DFT results

We ran DFT (r2SCAN) on tetragonal Ag6 Cd1 In1 (P4/mmm) and found that its calculated band gap is 0.00 eV. When rhombohedral Nb3 Se8 Zr1 (R-3m) is calculated with GFN1-xTB (tight binding) (remark: doubtful: it relaxed to a cell whose proportions differ from the given one's by over 8%), the calculated band gap is 0.00 eV. We ran PBEsol+U+SOC on trigonal S2 Sc2 Te1 (P-3m1) and found that its calculated band gap is 0.64 eV. When α-Mg2V2O7 is calculated with r²SCAN+D3(BJ)-ATM, the calculated band gap is 3.57 eV. When monoclinic Pt2 S2 Se4 Sn1 (Cm) is calculated with r²SCAN+rVV10, the calculated band gap is 0.86 eV. When tetragonal Cu1 W5 (P4/mmm) is calculated with r²SCAN+rVV10, the calculated band gap is 0.00 eV. We ran DFT (LDA) on cubic Ge1 Nb6 Sb1 (Pm-3) and found that its calculated band gap is 0.00 eV. When cubic Co1 Ga1 Ni1 V1 (F-43m) is calculated with PBEsol+DMFT, the calculated band gap is 0.00 eV. Experimentally, Ba2ScTaO6 (Fm-3m) has a band gap of 4.66 eV (powder, diffuse reflectance). When cubic double perovskite Ba2ScTaO6 is calculated with mBJ, the calculated band gap is 4.30 eV. We ran DFT (PBEsol) on trigonal Na2 O1 (P-3m1) and found that its calculated band gap is 0.46 eV. In experiments on unstrained V3Sn (A15, Pm-3n), the band gap is 0 eV (a metal, no gap). We ran hybrid DFT (HSE06) on A15 V3Sn (-1.5% biaxial strain in (111), no Poisson relaxation) and found that its calculated band gap is 0.00 eV. When orthorhombic S2 Sc1 Sr1 (Imma) (P-1 ordering) is calculated with MVS, the calculated band gap is 0.00 eV.